Calculated properties

compound  symmetry  case  measured  method  remark  result
cinnabar CdTe  P3121  (10-10) surface, 17.0 Å film  CdTe (F-43m): ionisation energy = 5.8 eV  r²SCAN  -  ionisation energy 4.9 eV
hafnium zirconium nitride HfZr4N5  I4/m  (001) surface plane, 9.1 Å film  -  GGA-PBEsol  -  workfunction 2.2 eV
Ti-W compound TiW2  C2/m  (100) surface plane, 11.8 Å film  -  GGA-PBE  -  average nearest-neighbour interatomic distance 2.668 Å; distance between the top and bottom atomic planes of the slab 10.44 Å; minimum atomic pair distance r_min 2.513 Å
TaSb3O8F4  Fmmm  -  -  SevenNet-0 (machine-learned potential)  -  heat of formation -1.8 eV/atom
Si3C5  P-43m  -  -  GGA-PBE  -  calculated density 3.221 g/cc; average nearest-neighbour interatomic distance 1.746 Å; lattice constant a 4.206 Å; average bond length from C to its 4 closest atoms 1.794 Å; average bond length from Si to its 4 closest atoms 1.879 Å
AlB2-type niobium diboride  -  (10-11) surface plane, 12.5 Å film  -  GGA-PBEsol  -  specific surface energy 2.1 J m-2
Co-Ag-Cu compound CoAg2Cu  Cm  neutral antisite Co on the Ag sublattice (Co_{Ag}) (next to 7 Ag, 3 Co and 2 Cu), 24-atom cell, from the pure elements  -  MACE-MPA-0 (machine-learned potential)  -  defect formation energy 0.3 eV
Ge3Sn3N8  P-6  -  -  LDA  -  volume per atom 14 A^3/atom
yttrium aluminum tin silicide Y2AlSnSi2  P-1  -  -  PW91  -  density of states within about 0.4 eV of the Fermi energy 0.402 states/eV per atom
Li3TlTe3  Pm-3m  -  -  LDA  doubtful  density of states within about 0.4 eV of the Fermi energy 0.388 states/eV per atom
scandium iron germanide ScFeGe  P31m  -  ScFeGe (hexagonal Fe2P-type, P-62m): ordered moment = 0.53 μB (single crystal, for Fe, 4 K, single-crystal neutron diffraction)  rev-vdW-DF2  -  density of states within about 0.4 eV of the Fermi energy 0.999 states/eV per atom; spin polarization ratio near the Fermi energy -46.08 %; max. atomic spin moment ms 1.794 Bohr magnetons
titanium vanadium oxide TiVO4  Pmn2_1  -  -  r²SCAN  -  density of states within about 0.4 eV of the Fermi energy 0.282 states/eV per atom; spin polarization ratio near the Fermi energy 99.88 %; max. atomic spin moment ms 0.861 Bohr magnetons
vacancy-ordered double perovskite cesium tin(IV) bromide  Fm-3m  -  -  GGA-PBEsol  -  ω_max(Γ) of the simulation cell 205.8 1/cm
Mg4ZnO5  C2/m  neutral O vacancy (next to 5 Mg and 1 Zn), 30-atom cell  -  HSE06@PBE  -  computed largest energy gap near the Fermi level 3.920 eV; computed occupied-unoccupied gap 3.920 eV
BaTeS2  P-421m  (100) surface, 7.2 Å film  -  r²SCAN  -  specific surface energy 0.3 J m-2
PtCuAl3  P3m1  Co substituting for Cu, 1 in 6  -  GGA-PBEsol  -  substitution energy -1.1 eV
Ti-Mn-Co compound Ti2MnCo  Fm-3m  neutral antisite Ti on the Mn sublattice (Ti_{Mn}), 32-atom cell, from the pure elements  -  r2SCAN+rVV10  doubtful: it includes the strain energy of another functional's geometry  defect formation energy 1.7 eV
InAl2N3  P3m1  (11-20) surface, 6.5 Å film  -  LDA  -  ionisation energy 5.6 eV
hexagonal lutetia  -  (0001) surface plane, 11.4 Å film  -  GGA-PBEsol  -  average nearest-neighbour interatomic distance 2.221 Å; distance between the top and bottom atomic planes of the slab 9.885 Å; minimum atomic pair distance r_min 2.144 Å
hafnium titanium silicide HfTiSi4  F222  (110) surface plane, 8.5 Å film  -  r²SCAN  -  specific surface energy 2.2 J m-2
rhombohedral sodium niobium oxide  R3c  N at the O position (N_{O}), 16.7% N  -  mBJ  -  net spin magnetisation per cell 1 Bohr magnetons; max. atomic spin moment ms 0.793 Bohr magnetons
WMoS2Te2  P3m1  neutral antisite Mo on the Te sublattice (Mo_{Te}) (next to 3 Mo), 24-atom cell, from the pure elements  -  rev-vdW-DF2  -  defect formation energy 4.0 eV
W3MoO12  Pmm2  neutral H interstitial, 32-atom cell  -  GGA-PBE  doubtful  max. atomic spin moment ms 0.377 Bohr magnetons
titanium tin sulfide TiSnS4  P2/m  2D sheet, 1 layer  -  LDA  -  density of states within about 0.2 eV of the Fermi energy 0.156 states/eV per atom
Zn3SSe2  Cmc2_1  (100) surface plane, 17.6 Å film  -  HSE06@PBE  -  computed VBM–CBM gap 3.0 eV
Hf3Se5Te  R3  2D sheet, 1 layer  -  HSE06@PBE  -  ionisation energy 5.6 eV
CrCTe  Pmn2_1  (100) surface plane, 5.1 Å film  -  AM05  -  net magnetic moment μ 0.7 μB per atom
bcc tungsten  -  (110) surface plane, 15.6 Å film  -  GGA-PBEsol  -  average nearest-neighbour interatomic distance 2.696 Å; distance between the top and bottom atomic planes of the slab 13.23 Å; minimum atomic pair distance r_min 2.670 Å
WSeTe  P6_3mc  2D sheet, 1 layer  -  HSE03  doubtful: the step to a band edge, which was taken from another method's bands, may not hold here  conduction band minimum below the vacuum level 3.2 eV
Cs2ClBr  P4/mmm  neutral antisite Cl on the Br sublattice (Cl_{Br}), 32-atom cell, from the pure elements  -  LDA  doubtful: it includes the strain energy of another functional's geometry  defect formation energy 0.0 eV
B1 lead(II) selenide  -  (001) surface plane, 18.6 Å film  -  LDA  doubtful: it includes the strain energy of another functional's geometry  specific surface energy 0.3 J m-2
Pt-Cu-Al compound PtCuAl4  I422  neutral antisite Al on the Pt sublattice (Al_{Pt}), 24-atom cell, from the pure elements  -  r²SCAN  -  defect formation energy 2.6 eV